compound, space group, system, method, V/N [Å^3/atom], experiment
magnesium cadmium tin oxide MgCd₂SnO₄, R3m, -, PET-OMat-S (machine-learned potential), 16.5, -
magnesium zinc oxide Mg₂ZnO₃, P-6m2, -, PET-OMAD-S (machine-learned potential), 11.2, -
AlBNP, P3m1, -1.5% biaxial strain in the (0001) plane, PET-OMAD-S (machine-learned potential), 11.1, -
sodium iodide NaI₂, C2/m, -, vdW-DF2, 41.5, -
GeSi₂Sn₃, Imm2, -, PET-OMat-S+D3(BJ) (machine-learned potential), 27.5, -
L12 Pd3Sn, Pm-3m, +1.5% biaxial strain in the (111) plane, hybrid DFT (HSE06), 16.3, unstrained Pd3Sn (Pm-3m): volume 15.61 Å³/atom (diffraction)
FeSi2, Fm-3m, -, PET-OMat-S (machine-learned potential), 13.1, FeSi2 (P4/mmm): volume 12.47 Å³/atom (diffraction)
CrHfAs2, P-3m1, -, r2SCAN+rVV10, 18.3, -
YMgAl, Imma, -, DFT (PBEsol), 22.2, -
strontium hexafluorotitanate (SrTiF₆), R-3m, -, DFT (r2SCAN), 12.9, -
Ti₂MoRu intermetallic, Fm-3m, -, LAK, 15.7, -
BrHSTl₂, P4mm, -, r2SCAN+SOC, 26.4, -